First-principles data

CdGeN2, thin film exposing the (11-20) face, about 8 Å thick (on the ordered crystal's own axes), with Pb for the outermost Cd by PBEsol → valence band maximum below the vacuum level 4.67 eV
fcc Ni (1 1 0), 8.7 Å film by PBE → calculated band gap 0.00 eV [experimental value: bulk Ni (Fm-3m): band gap = 0 eV (a metal, no gap)]
HfLi2F6 (11-20) (space group P-31m), 5.0 Å film by HSE06@PBE → calculated lowest direct bandgap 9.206 eV
thortveitite-type V2Mn2O7 by PET-OMat-S (machine-learned potential) (remark: not the ground state) → volume 13.3 Å³/atom [experimental value: volume = 12.85 Å³/atom (diffraction)]
GaCoHf (space group P-62m) by PBEsol → cell length a 6.873 Å, length of lattice vector c 3.268 Å, crystallographic density Dx 11.45 g cm⁻³, mean NN distance 2.541 Å, shortest interatomic distance d_min 2.441 Å
PdPtSi2 (0 1 0) (space group P21/m), 5.3 Å film by PBEsol → average DOS within approximately ±0.2 eV of the Fermi level 0.422 states/eV per atom
Zn3CdSeSTe2 (space group Cm) by Stillinger-Weber (force field) → volume 26.0 Å³/atom
InGaSe2 (space group Cm), sheet, 1 layer by SevenNet-0+D3(BJ) (machine-learned potential) → formation energy from the elements -0.47 eV per atom
NbVCO (space group R3m) by MACE-MPA-0 (machine-learned potential) (remark: doubtful: it relaxed to a cell whose proportions differ from the given one's by over 8%) → minimum optical phonon frequency ω_min at the Γ point (imaginary modes negative) 118.9 cm⁻¹
low quartz (SiO2), (0001)-oriented surface, 7.4 Å film by PBE+D3(BJ) → valence band maximum below the vacuum level 8.53 eV [experimental value: SiO2 (amorphous): ionisation energy = 9.4 eV]
beta-InSe (space group P63/mmc), 2D form, 2 layers by PBE0@PBE → valence band maximum below the vacuum level 6.36 eV
Ga4In2PSb5 (space group Pm) by PBE → cell length a 7.652 Å, cell length b 4.409 Å, length of lattice vector c 10.83 Å